Experimentally, InP (F-43m) has a band gap of 1.35 eV (sphalerite, at Γ). HSE06@PBE gives zincblende indium phosphide a calculated energy band gap of 1.3 eV.

GGA-PBE predicts that LaN₂ [#225] has a calculated energy band gap of 0.0 eV.

HSE06@PBE gives GaAlN₂ [#156] (biaxial ε∥ = +1%, (11-20) plane) a calculated energy band gap of 4.0 eV.

Experiment gives unstrained GeO2 (rutile, P42/mnm) a band gap of 4.6 eV. DFT-LDA gives GeO2 [P42/mnm] (on the lattice of OsO2) a calculated energy band gap of 0.0 eV.

As measured, unstrained C (graphite, P63/mmc) has a band gap of 0.0 eV (0 K). HSE06 hybrid DFT predicts that 2H graphite (carbon) (biaxial ε∥ = +1.5%, (0001) plane) has a calculated energy band gap of 0.0 eV.

In the lab, RbF (rocksalt, Fm-3m) at ambient pressure shows a band gap of 10.5 eV (80 K, direct, Γ15(3/2)-Γ1 interband threshold, optical absorption). GW (G0W0 from PBE) predicts that B1 rubidium fluoride (at p = 3 GPa) has a calculated energy band gap of 9.3 eV.

HSE06 hybrid DFT gives 2H delafossite copper aluminum oxide a calculated energy band gap of 3.5 eV.

In experiments on BeSe (F-43m), the band gap is 4.2 eV. GW (G0W0 from PBE) gives zincblende beryllium selenide a calculated energy band gap of 3.7 eV.

In the lab, SrCl2 (Fm-3m) at ambient pressure shows a band gap of 7.5 eV (Cl K and L2). GW (G0W0 from LDA) predicts that fluorite-type SrCl2 [Fm-3m] (at 0.5 GPa) has a calculated energy band gap of 7.7 eV.

GW (G0W0 from PBE) gives ZrPtGe [F-43m] (+1% biaxial strain in the (111) plane) a calculated energy band gap of 1.4 eV.

r2SCAN meta-GGA predicts that calcium cyanamide [#166] (uniaxial strain ε = +4.5% along [0001]) has a calculated energy band gap of 4.0 eV.

TPSS predicts that gold(I) sulfide [#224] has a calculated energy band gap of 2.1 eV.

PBE0 gives rocksalt barium telluride [#225] a calculated energy band gap of 2.7 eV.

Measurements on Al0.5In0.5P (alloy, F-43m) find a smallest direct gap of 2.69 eV (film, 5 K). GW (G0W0 from PBE) gives InAlP₂ [#156] a calculated energy band gap of 2.1 eV.

In experiments on unstrained BP (zinc blende, F-43m), the band gap is 2.0 eV. GW (G0W0 from PBE) predicts that c-boron phosphide (uniaxial strain ε = -1% along [111]) has a calculated energy band gap of 1.8 eV.

Measurements on Cs2TeI6 (Fm-3m) at ambient pressure find an optical gap of 1.52 eV (optical). GGA-PBEsol gives Cs2TeI6 [Fm-3m] (at 2 GPa) a calculated energy band gap of 0.9 eV.